First-principles data

Task: estimate the optPBE-vdW result for ilmenite-type MgGeO₃ (-1.5% [11̄00] uniaxial strain).
Answer: computed band-gap energy 3.74 eV
As measured, unstrained MgGeO3 (Pbca) has an optical gap of 5.68 eV (polycrystal, 295 K, diffuse reflectance).

Q: What does LDA give for VRuCoCd (P4mm)?
A: The computed band-gap energy is 0.00 eV.

Q: What does M06-SX give for Sr₃PbSn₂O₉ (P3̄m1) (in the unit cell of Ba₃PbSn₂O₉)?
A: The computed band-gap energy is 2.06 eV.

Task: estimate the LDA result for NiNbO₃ (R3̄c).
Answer: computed band-gap energy 0.00 eV

Q: What does r2SCAN give for CaCo₃CuB (P6/mmm) ((0001)-plane biaxial strain: +0.75%)?
A: The computed band-gap energy is 0.00 eV.

Q: What does HSE06@PBE give for Rb₄SiO₄ (P1̄)?
A: The computed band-gap energy is 4.29 eV.

Q: What does PBEsol give for Mg7Sn (Fm-3m) (+2% biaxial strain in the (001) plane)?
A: The computed band-gap energy is 0.00 eV.

Task: estimate the HISS result for HgMn₃Se₃Te (P3m1) (remark: not the ground state).
Answer: computed band-gap energy 1.24 eV

Q: What does HSE06+D3(BJ) give for AsSb (P6₃/mmc)?
A: The computed band-gap energy is 0.00 eV.
In the lab, AsSb (R3m) shows a band gap of 0 eV (metallic, no gap).

Task: estimate the r2SCAN+D3(BJ) result for Kr (Im3̄m) (under an applied pressure of 2 GPa).
Answer: computed band-gap energy 8.22 eV
When Kr (Fm-3m) at ambient pressure is measured, the band gap is 11.59 eV.

Q: What does HSE06 give for AgCuAl₂S₄ (I4̄2m) ((001)-plane biaxial strain: +0.5%)?
A: The computed band-gap energy is 2.60 eV.

Task: estimate the HSE03 result for Co₃GaGe₂ (P6/mmm).
Answer: computed band-gap energy 0.00 eV

Q: What does HSE06 give for TaSnSi4CGe5 (R3)?
A: The computed band-gap energy is 0.00 eV.

Task: estimate the B3LYP result for SrS3 (Aea2).
Answer: computed band-gap energy 2.61 eV

Q: What does HSE06 give for LaCoO₃ (Imma) (remark: doubtful)?
A: The computed band-gap energy is 2.61 eV.
In experiments on LaCoO3 (perovskite, R-3c), the band gap is 0.5 eV (low-spin state, t2g to eg gap).

Task: estimate the PBEsol result for LaCuNb2O7Cl (P4/mmm).
Answer: computed band-gap energy 0.00 eV